LaNiGe2 (Cmcm); DFT-HSE06; average volume per atom 19 Å³ per atom
La2Ir3NiAs4 (P-4m2); MACE-MPA-0 (machine-learned potential); average volume per atom 19 Å³ per atom
TiVB2 (P2_1/m), (4+4) SL; DFT-PBEsol; average volume per atom 10 Å³ per atom
BaSr2Mg (P4mm); OFR2; average volume per atom 47 Å³ per atom
RbGaS2 (Ama2); DFT-PBEsol; average volume per atom 31 Å³ per atom [measured: RbGaS2 (C2/c): volume = 26.01 Å³/atom (293 K, diffraction)]
SrLiCuO2 (P-4m2), (2+2) SL; DFT-r2SCAN; average volume per atom 14 Å³ per atom
HfFeIrGa (F-43m); PET-OMat-S (machine-learned potential); average volume per atom 15 Å³ per atom
CsRbAg2Cd2Se4 (P-4m2), (1+1) SL; DFT-PBEsol; average volume per atom 27 Å³ per atom
TaNbN2 (Pmm2), (2+2) SL; SevenNet-0 (machine-learned potential); average volume per atom 12 Å³ per atom
CsSrSb (P4/nmm); DFT-HSE06; average volume per atom 48 Å³ per atom
tungsten dinitride (P-6m2); SCAN; average volume per atom 10 Å³ per atom [measured: WN2 (R-3m): volume = 13.18 Å³/atom (diffraction)]
Ba4Cu3Ag3 (P21/m), 2 + 2 superlattice; DFT-PBEsol; average volume per atom 30 Å³ per atom